[PET-OMat-S (machine-learned potential)] Ti2TaAlC2 (P63/mmc): bulk modulus = 168 GPa
[PBEsol] PtPdS4, nanosheet, in-plane strain: +3%, biaxial: mean distance to the nearest neighbour = 2.390 Å, height between the outermost atoms = 2.328 Å, shortest distance from Pt to its first shell of neighbours = 2.388 Å, longest distance from Pt to its first shell of neighbours = 2.392 Å
[LDA] Nb2O5 (#59), (010) in-plane biaxial strain of +0.75%: volume = 13.7 Å³ per atom [observed: unstrained Nb2O5 (C2/c): volume = 11.91 Å³/atom (diffraction)]
[PBEsol] delta-HfN: volume = 11.3 Å³ per atom [observed: volume = 11.53 Å³/atom (diffraction)]
[PBEsol] LaTi2ScO6 (Cm): density = 5.220 g/cm³, mean distance to the nearest neighbour = 2.011 Å, lattice constant a = 5.615 Å, lattice constant b = 5.454 Å, lattice constant c = 7.809 Å, β of the conventional cell = 92.14 °
[LDA] Ba2SrCaTi4O12 (#139), (110) in-plane biaxial strain of -2%: lattice constant a = 5.479 Å, lattice constant c = 15.20 Å, density = 5.723 g/cm³, mean distance to the nearest neighbour = 2.059 Å, shortest distance from Ti to its first shell of neighbours = 1.858 Å, longest distance from Ti to its first shell of neighbours = 1.973 Å
[PBE] Mg2Zn3S4Se (R3m), +3% biaxial strain in the (0001) plane: calculated smallest direct gap = 1.732 eV
[PBE0@PBE] BaPbZr2O6 (#25): calculated smallest direct gap = 5.647 eV
[PBE] MnP-type PtSi, (001) in-plane biaxial strain of -1.2%: longest distance from Si to its first shell of neighbours = 2.854 Å, strain normal to the (001) plane = 1.165 %
[PBEsol] MgCdAs2O7 (C2), on the lattice of MgZnAs2O7: mean electron effective mass = 0.36 electron masses
[PBE] ZrSn3S8 (#166), (0001) biaxial strain, ε∥ = +1.5%, ε⊥ = 0 (remark: without LO-TO splitting): highest zone-center phonon frequency = 312 cm⁻¹
[PBE] MgZnO2 (#25): volume = 12.4 Å³ per atom
[r2SCAN] Sc2InAlO6 (#146), 2 GPa: volume = 11.0 Å³ per atom
[GFN1-xTB (tight binding)] C, nanosheet, in-plane strain: -1.2%, biaxial: lowest optical phonon at the zone centre (negative if imaginary) = 750.8 cm⁻¹
[SevenNet-0 (machine-learned potential)] CrWCN (R3m) (remark: without LO-TO splitting): highest zone-center phonon frequency = 626 cm⁻¹
[PBE+D3(BJ)] SnSiS4 (#82) (remark: doubtful: it includes the strain energy of another functional's geometry): formation energy = -0.60 eV per atom